DFT results

Mo$_2$AlC in P6$_3$/mmc, constrained to the Ta$_2$AlC lattice | DFT (r2SCAN) | electronic DOS in a window of about ±0.2 eV centered on the Fermi energy: 0.550 states/eV per atom
IrPt5Ni3 in P31m | r2SCAN+rVV10 | heat of formation: -0.06 eV atom⁻¹
NaTlS in P3m1 | N12 (remark: without LO-TO splitting) | highest optical phonon frequency at Γ: 201 cm⁻¹
Co$_3$Ga$_2$Ge in Cmmm, under +2.4% shear between [100] and [001] | PBEsol+DMFT | highest long-lived on-site d-electron moment in the paramagnetic (PM) phase: 0.324 Bohr magnetons | max. d-shell μ$_{inst}$: 1.377 Bohr magnetons | QP mass enhancement: 1.613
InSiP in R3m | TM (remark: doubtful) | average electron effective mass: 0.34 m₀
ZrSn$_2$S$_3$Se$_3$ in P3m1 | rVV10 | heat of formation: -0.73 eV atom⁻¹
Ti5Ru in Cmmm | DFT (r2SCAN) | average volume per atom: 16.3 Å^3/atom
HfZr$_2$GeO$_8$ in P$\bar{4}$2m | DFT (PBEsol) (remark: without LO-TO splitting) | highest optical phonon frequency at Γ: 729 cm⁻¹
LuAgF$_4$ in P4/mmm | DFT (PBEsol) | lowest zone-center optical phonon frequency (negative if imaginary): 72.69 cm⁻¹ | average ε$_∞$: 2.815 | strong-absorption onset (α = 10 μm⁻¹): 5.726 eV | optical reflectivity at a wavelength of 589 nm: 7.036 % | optical constant n at 589 nm: 1.722 | imaginary part of the refractive index at 589 nm: 0.000
HfZr$_2$Cu in P4/mmm | DFT-LDA | heat of formation: -0.11 eV atom⁻¹
α-germanium(IV) nitride, (11$\bar{2}$0) biaxial strain, ε = +3.6% | DFT (r2SCAN) | average volume per atom: 13.0 Å^3/atom
CV$_2$ in P$\bar{3}$m1, +3% uniaxial deformation along [0001] | GFN1-xTB (tight binding) (remark: without LO-TO splitting) | highest optical phonon frequency at Γ: 418 cm⁻¹
Al$_2$Se$_3$ (aluminium selenide) in Cc, (001) in-plane biaxial strain of +2%, no out-of-plane cell relaxation | DFT (PBEsol) | lowest zone-center optical phonon frequency (negative if imaginary): 47.12 cm⁻¹ | average ε$_∞$: 6.102 | n$_{avg}$ (long-wavelength limit, mean over directions): 2.470
NiVF$_6$ in R$\bar{3}$, constrained to the NiWF$_6$ lattice | DFT (r2SCAN) | net magnetization: 0.38 μB/atom
K$_3$TaSeTe$_3$ in R3m, +1.6% uniaxial deformation along [1$\bar{1}$00] | hybrid DFT (HSE06) (remark: without LO-TO splitting) | highest optical phonon frequency at Γ: 285 cm⁻¹
CdHg$_2$ZnS$_4$ in I$\bar{4}$2m | DFT (PBEsol) | bulk modulus B: 65 GPa
SrCu$_2$O$_3$ in Cmmm | BLYP | average volume per atom: 14.4 Å^3/atom
pyrite-type silicon dioxide, at 1.5 GPa | PBE0 (remark: without LO-TO splitting) | highest optical phonon frequency at Γ: 847 cm⁻¹ [experiment: SiO2 (rutile (stishovite), P42/mnm) at ambient pressure: highest zone-centre phonon = 967 cm⁻¹ (Raman scattering)]
SrAsH in P2$_1$/m, (010) biaxial strain, ε = +0.8% | DFT (PBEsol) | total energy per atom referenced to zero strain: 0.537 meV/atom | avg. in-plane stress (+ = tension): 0.537 GPa
Au$_3$Sn$_6$BiSb$_2$ in C2/m, -1.5% uniaxial deformation along [001] | DFT (PBEsol) | average volume per atom: 25.4 Å^3/atom
Ba$_2$MgInAu$_4$Zn$_4$ in C2/m | MACE-MPA-0 (machine-learned potential) | bulk modulus B: 48 GPa
LaNi in R$\bar{3}$m | PET-OMat-S (machine-learned potential) (remark: without LO-TO splitting) | highest optical phonon frequency at Γ: 249 cm⁻¹
V$_2$Al in I4/mmm | MACE-MPA-0 (machine-learned potential) | lowest zone-center optical phonon frequency (negative if imaginary): 241.3 cm⁻¹
GeF$_4$ (germanium(IV) fluoride) in I$\bar{4}$3m, at 4 GPa | PBEsol+D3 | lowest zone-center optical phonon frequency (negative if imaginary): 148.4 cm⁻¹